Calculated properties

Q: What does LDA give for Au₄MnTe₄ in I4̄2m?
A: The net moment is 0.43 μB per atom.

Q: What does PBEsol+D3(BJ) give for GeO₂ in Ama2?
A: The volume is 15.8 Å³ per atom.
Measurements on GeO2 (P42/mnm) find a volume of 9.26 Å³/atom (diffraction).

Q: What does r2SCAN give for CaHfN₂ in P4/nmm (remark: doubtful)?
A: The mean electron mass is 0.37 electron masses.

Task: estimate the vdW-DF2 result for Sn₃Si₂C₃ in Fmm2 (lattice fixed to that of Ge₃Si₂C₃).
Answer: calculated band gap 0.00 eV

Q: What does GW (G₀W₀@r2SCAN) give for Ge5Se3Te2 in C2/m (at 1.5 GPa) (remark: doubtful: the gap is so narrow that the bands may be crossed or inverted)?
A: The calculated band gap is 0.13 eV.

Task: estimate the HISS result for CsMnBr₃ in P6₃/mmc ((0001) biaxial strain, ε_∥ = +2%, ε_⊥ = 0) (remark: not the ground state).
Answer: mean electron mass 1.03 electron masses

Task: estimate the HSE06 result for NbSbTe in P4/nmm (on the lattice of PuSbTe).
Answer: calculated band gap 0.00 eV

Q: What does RPA@PBEsol give for MoSi₃C₄ in Pmm2 (ordered variant in Pm) (remark: doubtful: it includes the strain energy of another functional's geometry)?
A: The energy relative to the Pmm2 order is 0.101 meV/atom.